alpha-CW2 [P-3m1, no. 164] / PBEsol / mean atomic volume: 12.3 Å³ per atom
AgAu2AsS4 [Pmn21] / r2SCAN / mean atomic volume: 23.3 Å³ per atom
TaCuGa2 [P4/mmm, no. 123] / r2SCAN / mean atomic volume: 14.6 Å³ per atom
C32H16O6 [P21/c, no. 14], under an applied pressure of 3 GPa / HSE06+D3(BJ) (remark: doubtful: the cell isn't fully relaxed) / mean atomic volume: 8.7 Å³ per atom [experiment: C32H16O6 (P21/c) at ambient pressure: volume = 10.56 Å³/atom (diffraction)]
HfSnS2Se2 [P2/m, no. 10] / r²SCAN+D3(BJ) / mean atomic volume: 24.5 Å³ per atom
InAl3As4 [Amm2, no. 38] / r2SCAN / mean atomic volume: 24.2 Å³ per atom
B19 TiPd [Pmma, no. 51] / PBEsol / mean atomic volume: 15.1 Å³ per atom [experiment: TiPd (Pm-3m): volume = 16.08 Å³/atom (diffraction)]
Cu3AuSn6 [R-3m, no. 166], uniaxial [0001] strain of -2% / PBEsol / mean atomic volume: 21.0 Å³ per atom
ZrIr2Pt [P4/mmm, no. 123] / LDA / mean atomic volume: 15.1 Å³ per atom
NaBrF2 [R-3m, no. 166] / HSE06 / mean atomic volume: 18.5 Å³ per atom
Sr4CaZn [P4/mmm], -1.2% biaxial strain in the (001) plane / AM05 / mean atomic volume: 38.4 Å³ per atom
cubic LaAlO3 / revM06 / mean atomic volume: 10.9 Å³ per atom [experiment: volume = 11.11 Å³/atom (diffraction)]